With DFT (LDA), we obtain for rhombohedral iron(III) bromide (FeBr$_3$) (space group R$\bar{3}$, no. 148) a largest local spin magnetic moment μ$_{spin}$ of 3.643 Bohr magnetons. When FeBr3 (R-3) is measured, the ordered moment is 4.9 μB (single crystal, for Fe, 4.8 K, single-crystal neutron diffraction).
With PBE+D3(BJ), we obtain for monoclinic Hf$_2$VSe$_6$ (space group C2/m, no. 12) a cell volume per atom of 22.5 Å³/atom.
Calculations on the (101) surface plane of rutile germanium dioxide (7.2 Å thick layer) with DFT (PBEsol) yield an E$_{vac}$ − E$_{CBM}$ of 6.21 eV.
Calculations on a neutral sulfur-on-selenium antisite in trigonal WZrS$_3$Se (space group P3m1, no. 156) (24-atom supercell, referenced to the pure elements) with r²SCAN+D3(BJ) yield a formation energy E$_f$ of -0.37 eV.
Calculations on lead incorporated on the scandium sublattice (site 2 of 4) in rhombohedral Y$_3$Sc$_4$N$_7$ (space group R3m, no. 160) (substituted fraction x = 1/12) with DFT (PBEsol) (remark: doubtful: it relaxed to a cell whose proportions differ from the given one's by over 8%) yield a calculated occupied-unoccupied gap of 0.000 eV.
Calculations on a neutral Te vacancy in TaMo3S6Te2 (space group P-6m2) (36-atom cell, from the pure elements) with PBE+D3(BJ) yield a formation energy E$_f$ of 1.72 eV.
With rigid-ion Morse (force field), we obtain for the (11$\bar{2}$0) surface plane of LiNbO3-type magnesium metasilicate (4.9 Å thick layer) a surface energy γ of 1.68 J m⁻².
Calculations on the (100) surface plane of orthorhombic Zr$_2$SiGe (space group Pmn2$_1$, no. 31) (7.6 Å thick layer) with DFT (PBEsol) yield a surface energy γ of 1.88 J m⁻².
Calculations on Al substituting for Sn in NaSnP (space group P63mc) (1 in 8) with DFT (r2SCAN) yield a substitution energy of 0.23 eV.
With DFT (PBEsol), we obtain for a Rh₂NdSi₂(100) slab (space group I4/mmm, no. 139) (d_slab = 8.1 Å) a surface energy γ of 2.03 J m⁻².
With DFT (r2SCAN), we obtain for orthorhombic Ag$_{10}$NiPdSn$_4$ (space group Fmm2, no. 42) a cell volume per atom of 18.0 Å³/atom.
Calculations on bismuth incorporated on the germanium sublattice in monoclinic Si$_4$GeSn$_3$ (space group Cm, no. 8) (substituted fraction x = 1/4) with DFT (r2SCAN) yield a density of states within about 0.4 eV of the Fermi energy of 0.123 states/eV per atom.
Calculations on monoclinic Zr$_6$CN$_5$ (space group C2/m, no. 12) with PET-MAD-S 1.6 (machine-learned potential) yield a bulk modulus of 212 GPa.
Calculations on monoclinic TaWO$_3$ (space group Cm, no. 8) with PET-MAD-S 1.6 (machine-learned potential) yield a cell volume per atom of 11.1 Å³/atom.
Calculations on tetragonal Li$_2$ClF (space group P4/mmm, no. 123) with DFT (r2SCAN) yield a D$_{calc}$ of 2.206 g/cm³, a nearest-neighbor distance averaged over all atoms of 2.300 angstrom, an average distance from F to its 6 nearest neighbors of 2.343 angstrom and an average distance from Cl to its 6 nearest neighbors of 2.343 angstrom.
Calculations on tetragonal InGaN$_2$ (space group P$\bar{4}$m2, no. 115) with DFT (PBEsol) yield a cell volume per atom of 13.3 Å³/atom.
Calculations on ThCr2Si2-type BaRh$_2$As$_2$ (space group I4/mmm, no. 139) with DFT (r2SCAN) yield a unit-cell parameter a of 4.052 angstrom and a c-axis length of 13.04 angstrom. Measurements on BaRh2As2 (I4/mmm) find a = 4.053, c = 12.77 Å (tetragonal ThCr2Si2 type, single crystal X-ray diffraction).
With DFT (LDA), we obtain for monoclinic Bi$_3$SbTe$_6$ (space group Cm, no. 8) (remark: doubtful: it includes the strain energy of another functional's geometry) a formation enthalpy of -0.18 eV atom⁻¹.
With PET-OMat-S (machine-learned potential), we obtain for the (001) surface plane of monoclinic Ni$_3$In$_2$Bi$_2$ (space group C2/m, no. 12) (5.1 Å thick layer) a surface energy γ of 0.64 J m⁻².
Calculations on trigonal In$_3$GaAl$_2$N$_6$ (space group P3m1, no. 156) with DFT (PBEsol) yield a calculated largest energy gap near the Fermi level of 0.247 eV and a calculated occupied-unoccupied gap of 0.247 eV.
With PET-OMAD-S (machine-learned potential), we obtain for the (10$\bar{1}$0) surface plane of hexagonal palladium silicide (Pd$_2$Si) (space group P$\bar{6}$2m, no. 189) (5.6 Å thick layer) a surface energy γ of 1.73 J m⁻².
Calculations on V2NbTe6 (space group C2/m) with DFT (PBEsol) yield a unit-cell parameter a of 14.38 angstrom, a length of lattice vector b of 3.538 angstrom and a c-axis length of 9.169 angstrom.
With DFT (LDA), we obtain for the (001) surface of YNbO4 (space group P2/c) (5.3 Å film) an IP of 7.58 eV.
With DFT (PBEsol), we obtain for the (11$\bar{2}$0) surface plane of trigonal TiSi$_3$C$_4$ (space group P3m1, no. 156) (4.7 Å thick layer) a work function Φ of 4.65 eV.
Calculations on a thin (100)-oriented layer of TiZr (~8 Å slab cut parallel to {11-20} of the hexagonal parent structure, with Nb occupying the outermost Ti sites) with rSCAN yield a density of states within about 0.2 eV of the Fermi energy of 1.188 states/eV per atom.
With DFT (PBE), we obtain for the (11$\bar{2}$0) surface plane of WC-type niobium nitride (space group P$\bar{6}$m2, no. 187) (7.4 Å thick layer) a density of states within about 0.2 eV of the Fermi energy of 0.564 states/eV per atom.
With DFT (PBE), we obtain for the (10$\bar{1}$0) surface plane of trigonal InGa$_2$Al$_3$Sb$_6$ (space group P31m, no. 157) (6.7 Å thick layer) an E$_{vac}$ − E$_{CBM}$ of 4.47 eV.
Calculations on the (11$\bar{2}$0) surface plane of rhombohedral IGZO (InGaZnO$_4$) (space group R3m, no. 160) (8.4 Å thick layer) with MACE-MPA-0 (machine-learned potential) yield a surface energy γ of 1.01 J m⁻².
Calculations on trigonal FePtNi (space group P3m1, no. 156) with DFT (PBE) yield a cell volume per atom of 13.1 Å³/atom.
Calculations on orthorhombic SnSiO$_4$ (space group C222$_1$, no. 20) with DFT (r2SCAN) (remark: doubtful) yield a direction-averaged hole mass m$_h$ (harmonic mean) of 3.881 m0.
With DFT (LDA), we obtain for orthorhombic zinc silicate (Zn$_2$SiO$_4$) (space group Pbam, no. 55) a CBM effective mass of 0.29 m0.
With HSE06@PBE, we obtain for monoclinic Y$_2$TaNbO$_8$ (space group C2, no. 5) a calculated largest energy gap near the Fermi level of 5.644 eV and a calculated occupied-unoccupied gap of 5.644 eV.